Computed values

Ag5Sn (R32), +1.2% biaxial strain in the (10-10) plane
functional: r2SCAN+D3(BJ)-ATM
average volume per atom: 18 Å³ per atom

LuZr3 (P-6m2)
functional: PBEsol
average volume per atom: 23 Å³ per atom

LiAgLuBiTe4 (P2/m)
functional: PBEsol
average volume per atom: 28 Å³ per atom

La4Hg3Ga (R-3m)
functional: PBEsol
average volume per atom: 28 Å³ per atom

Y4Hf3ZrSb4 (C2/m)
functional: HSE06
average volume per atom: 25 Å³ per atom

C40 TaGe2
functional: LDA
average volume per atom: 16 Å³ per atom
experiment: volume 15.79 Å³/atom (diffraction)

Al4Ge (I4/m)
functional: MACE-MPA-0 (machine-learned potential)
average volume per atom: 17 Å³ per atom

In2Au2Pd (P-3m1)
functional: PBEsol
average volume per atom: 20 Å³ per atom

Pb2Hg4Se3S3 (P1), +3% biaxial strain in the (001) plane
functional: r2SCAN
average volume per atom: 30 Å³ per atom

Ti3Te5Se (R3)
functional: r2SCAN+D3(BJ)
average volume per atom: 26 Å³ per atom

In4Al2As3Sb3 (P3m1)
functional: PET-OMat-S (machine-learned potential)
average volume per atom: 31 Å³ per atom

HgMgSe2 (Pmc21), ε_biax = +3.6% in the (001) plane
functional: LDA
average volume per atom: 28 Å³ per atom

CdO (Fm-3m)
functional: r2SCAN+rVV10
average volume per atom: 13 Å³ per atom
experiment: volume 12.94 Å³/atom (diffraction)

InGeGaTe3 (I4mm)
functional: PET-OMat-S (machine-learned potential)
average volume per atom: 29 Å³ per atom

ScAu4Zn (P-1)
functional: optPBE-vdW
average volume per atom: 18 Å³ per atom

InGaAlN3 (P3m1), -1% biaxial strain in the (11-20) plane
functional: PET-OMat-S (machine-learned potential)
average volume per atom: 13 Å³ per atom

Ni3AuIn8 (Pm-3m)
functional: PBEsol
average volume per atom: 20 Å³ per atom

MgYAu2Hg2 (P-3m1)
functional: AM05
average volume per atom: 21 Å³ per atom

TiTaNbAl5 (P4/mmm)
functional: HSE06
average volume per atom: 16 Å³ per atom

CsCuC2 (P42/mmc), +1.5% uniaxial strain along [110]
functional: r2SCAN+D3(BJ)
average volume per atom: 27 Å³ per atom

GdGeO (C2/m)
functional: SevenNet-l3i5 (machine-learned potential)
average volume per atom: 18 Å³ per atom

Cr2S3 (R-3c)
functional: PBEsol
average volume per atom: 16 Å³ per atom

NaHSe (R-3m)
functional: SCAN0
average volume per atom: 19 Å³ per atom

InGaTe2 (R-3m)
functional: PBEsol
average volume per atom: 27 Å³ per atom